DFT results

- Ba2Ag4BiAs3 (#115), neutral vacant As site (4-fold site), periodic cell with 30 atoms: r2SCAN mean outward relaxation of the nearest neighbours around the defect 0.177 Å, largest displacement of a host atom 0.212 Å
- LaRuCo2(11-20) surface (#160), thickness t = 6.2 Å: PBEsol+DMFT maximum long-time d-shell magnetic moment in the paramagnetic phase 1.358 μ_B, largest instantaneous d-shell moment m_inst 1.791 μ_B, quasi-particle mass in units of the bare band mass 3.159
- pyrite-type iridium(IV) oxide, Cd-for-Ir substitution, 12.5% Cd-doped: HSE06 D(E) averaged from about 0.4 eV below to about 0.4 eV above EF 0.422 states/eV per atom
- ordered RuGe0.125Si0.875 (#123), neutral vacant Si site (site 1 of 5), periodic cell with 32 atoms: r2SCAN D(E) averaged from about 0.4 eV below to about 0.4 eV above EF 0.251 states/eV per atom
- CdZn4S3Te2 (#44): HSE06 unit-cell parameter a 4.088 Å, lattice parameter b 4.123 Å, unit cell dimension c 28.97 Å, calculated density 4.934 g cm⁻³, average nearest-neighbor distance 2.459 Å, shortest interatomic contact 2.395 Å
- InAl3P3Sb(11-20) surface (#160), thickness t = 8.1 Å: HSE06 surface formation energy 0.68 J/m^2
- Fe3Ir(1 0 0) surface (#59), thickness t = 6.0 Å: HSE06 calculated band gap Eg 0.00 eV
- lithium aluminum diselenide (LiAlSe2) (#122), (1 1 0) face, thickness t = 4.1 Å: PBEsol calculated minimum direct band gap 3.273 eV [measured: bulk LiAlSe2 (Pna21): band gap 3.6 eV (powder, optical band gap)]
- Ti2CoAl3 (#194), Ru-for-Co substitution, 16.7% Ru-doped: PBEsol unit-cell parameter a 5.071 Å, unit cell dimension c 7.871 Å, ⟨dNN⟩ (dopant site, 6-fold coordination) 2.514 Å, change in average atomic volume 0.864 %
- Nb3Co2RuSi3 (#38): PBEsol heat of formation -0.70 eV per atom
- NiCuF6(11-20) surface (#148), thickness t = 4.9 Å: r²SCAN+rVV10 net magnetization 0.38 μ_B/atom
- CsRbK2Pt2Te4 (#5): PET-OMat-S (machine-learned potential) heat of formation -0.82 eV per atom